{"compound": "RbLuTe2", "space_group": "P6_3/mmc", "method": "r²SCAN", "electron effective mass [m0]": 0.47}
{"compound": "IrCo2", "space_group": "Fd-3m", "method": "MACE-MPA-0 (machine-learned potential)", "remark": "without LO-TO splitting", "highest phonon wavenumber at q = 0 (without LO–TO splitting) [cm-1]": 349}
{"compound": "BaLaNiSbO6", "space_group": "Cm", "system": "at a pressure of 8 GPa", "method": "HSE06", "maximum site-projected spin moment [Bohr magnetons]": 1.727}
{"compound": "OsTlBr6", "space_group": "R-3m", "system": "+1.5% uniaxial strain parallel to [11-20]", "method": "optB88-vdW", "net magnetization [Bohr magnetons per atom]": 0.0}
{"compound": "Ti2Nb2WRu3", "space_group": "P4mm", "system": "ordered, space group P4mm, 33% unlike pairs", "method": "LDA", "remark": "doubtful: it includes the strain energy of another functional's geometry", "energy per atom referenced to the P4mm-ordered phase with 17% unlike pairs [meV atom⁻¹]": -11.76}
{"compound": "Cd2Hg2S3Se", "space_group": "Pm", "system": "-1.5% isotropic strain within the (010) plane", "method": "HSE06", "calculated E_gap [eV]": 1.0}
{"compound": "CsHgTlCl6", "space_group": "P312", "system": "+3% uniaxial strain parallel to [11-20]", "method": "r²SCAN", "electron effective mass [m0]": 1.01}
{"compound": "Cd5HgSTe5", "space_group": "Pmm2", "method": "GW (G₀W₀@HSE06)", "optical absorption threshold at 10 per micron [eV]": 2.554, "R at 589 nm [%]": 25.45, "refractive index at a wavelength of 589 nm": 2.990, "absorption index k at 589 nm": 0.353, "refractive index at a wavelength of 193 nm": 1.826, "absorption index k at 193 nm": 1.803}
{"compound": "SrCd2As2", "space_group": "P-3m1", "system": "+0.8% uniaxial strain parallel to [0001]", "method": "TPSS", "energy difference ΔE with respect to the unstrained lattice [meV atom⁻¹]": 0.319, "stress along the uniaxial loading direction (positive for tension) [GPa]": 0.535}
{"compound": "ScTiNb2Si2", "space_group": "Ima2", "method": "SevenNet-0 (machine-learned potential)", "remark": "doubtful: it relaxed to a cell whose proportions differ from the given one's by over 8%; without LO-TO splitting", "highest phonon wavenumber at q = 0 (without LO–TO splitting) [cm-1]": 339}
{"compound": "ZnTa2O6", "space_group": "P42/mnm", "measured": "ZnTa2O6 (Pbcn): volume = 11.32 Å³/atom (diffraction)", "method": "PBEsol", "average volume per atom [Å3/atom]": 11}
{"compound": "C6H7NO3", "space_group": "P2_1/m", "system": "at a pressure of 6 GPa", "method": "rVV10", "remark": "without LO-TO splitting", "highest phonon wavenumber at q = 0 (without LO–TO splitting) [cm-1]": 3232}
{"compound": "Sc4PtNi2Sn", "space_group": "R-3m", "method": "MACE-MPA-0 (machine-learned potential)", "K0 [GPa]": 92}
{"compound": "La4PdO7", "space_group": "C2/m", "system": "[100] axis strained by -4.5%, remaining dimensions unchanged", "method": "MACE-MPA-0+D3(BJ) (machine-learned potential)", "energy difference ΔE with respect to the unstrained lattice [meV atom⁻¹]": 24.56, "stress along the uniaxial loading direction (positive for tension) [GPa]": -11.82}
{"compound": "Al2SnTe", "space_group": "I-42d", "method": "WC", "hole eff. mass (directional harmonic avg.) [m0]": 0.174}
{"compound": "Y2Mn3NiSi4", "space_group": "P-4m2", "method": "r²SCAN", "net magnetization [Bohr magnetons per atom]": 0.8}
{"compound": "V6CSe2", "space_group": "C2/m", "method": "PBEsol", "mass density [g/cc]": 6.925, "average nearest-neighbor distance [Å]": 2.218, "a-axis lattice constant [Å]": 10.43, "length of lattice vector b [Å]": 3.078, "lattice parameter c [Å]": 7.108, "cell angle beta (conventional cell) [degrees]": 91.57}
{"compound": "W2GaC", "space_group": "P63/mmc", "method": "PBEsol", "heat of formation [eV/atom]": 0.0}
{"compound": "CsKCdPb", "space_group": "Ama2", "method": "r²SCAN", "VRH shear modulus G [GPa]": 5.39, "E_Hill [GPa]": 14.15, "polycrystalline Poisson's ratio ν (Hill average)": 0.312, "longitudinal wave velocity of the polycrystalline aggregate [km s⁻¹]": 2.052, "transverse acoustic velocity vT in polycrystalline form [km s⁻¹]": 1.072}
{"compound": "Sc3Au2Ga", "space_group": "P4/mmm", "method": "SevenNet-l3i5 (machine-learned potential)", "heat of formation [eV/atom]": -0.8}
{"compound": "BaPbCu2Se2F2", "space_group": "P4mm", "method": "PBEsol", "average volume per atom [Å3/atom]": 19}
{"compound": "NdZnAl", "space_group": "P-62m", "method": "PBEsol", "average volume per atom [Å3/atom]": 21}
{"compound": "Mo8Pd", "space_group": "I4/mmm", "method": "PBEsol", "K0 [GPa]": 262}
{"compound": "Sc2IrNi2Pt", "space_group": "C2/c", "method": "PBEsol", "heat of formation [eV/atom]": -0.8}
{"compound": "L12-ordered Fe3Pt", "system": "+4.5% uniaxial strain parallel to [110]", "measured": "unstrained Fe0.75Pt0.25 (Pm-3m): saturation moment per atom = 2.15 μB", "method": "r2SCAN+SOC", "net magnetization [Bohr magnetons per atom]": 2.3}
{"compound": "SrSnSe2", "space_group": "P4/mmm", "method": "PBEsol", "VRH shear modulus G [GPa]": 26.48, "E_Hill [GPa]": 67.65, "relative energy vs. the Cm polymorph [meV atom⁻¹]": 1.52, "polycrystalline Poisson's ratio ν (Hill average)": 0.278, "longitudinal wave velocity of the polycrystalline aggregate [km s⁻¹]": 3.999, "transverse acoustic velocity vT in polycrystalline form [km s⁻¹]": 2.220}
{"compound": "COTe", "space_group": "R3m", "system": "-1% uniaxial strain parallel to [11-20]", "method": "r2SCAN+D3(BJ)", "remark": "doubtful: the differences between the cells may be largely numerical noise or rounding", "lowest optical-branch frequency at the BZ center (negative for an imaginary mode) [cm-1]": 75.85}
{"compound": "Sr4Rh3P", "space_group": "Pmm2", "method": "PET-OMat-S (machine-learned potential)", "average volume per atom [Å3/atom]": 27}
{"compound": "ScAl2SiNO", "space_group": "R-3m", "method": "LDA", "DOS within ~0.4 eV of EF [states/eV per atom]": 0.483}
{"compound": "FeCu3C6N6", "space_group": "P-31m", "system": "-1.5% biaxial strain in the (11-20) plane, other dimensions held", "method": "PBEsol", "average nearest-neighbor distance [Å]": 1.324, "shortest Fe–neighbor distance in the first coordination shell [Å]": 1.837, "maximum first-shell bond length around iron [Å]": 1.840}
{"compound": "LiCdCl3", "space_group": "Cmc2_1", "method": "HSE06+D3(BJ)", "calculated direct band gap [eV]": 4.708, "hole eff. mass (directional harmonic avg.) [m0]": 1.201}
{"compound": "Sr2FeNbO6", "space_group": "C2/m", "measured": "Sr2FeNbO6 (cubic double perovskite, Fm-3m): band gap = 2.06 eV", "method": "HSE06", "remark": "not the ground state; doubtful", "calculated E_gap [eV]": 2.8}